Calculated properties

[r²SCAN+SOC] tetragonal copper zinc tin sulfide (Cu2ZnSnS4) in #112: atomic volume = 19.8 Å³/atom [experiment: Cu2ZnSnS4 (I-4): volume = 20.02 Å³/atom (293 K, diffraction)]
[r²SCAN] tetragonal MgZn2Se3 in #119, biaxially strained by -3% in the (001) plane: directionally averaged lattice thermal conductivity κL at 300 K = 13.36 W m⁻¹ K⁻¹, lattice thermal conductivity perpendicular to the c axis at 300 K = 14.91 W m⁻¹ K⁻¹, average κL at 300 K (isotopically pure) = 14.01 W m⁻¹ K⁻¹ [experiment: unstrained MgZn2Se3 (alloy, P63mc): thermal conductivity = 2.287 W/(m K) (295 K, photopyroelectric calorimetry)]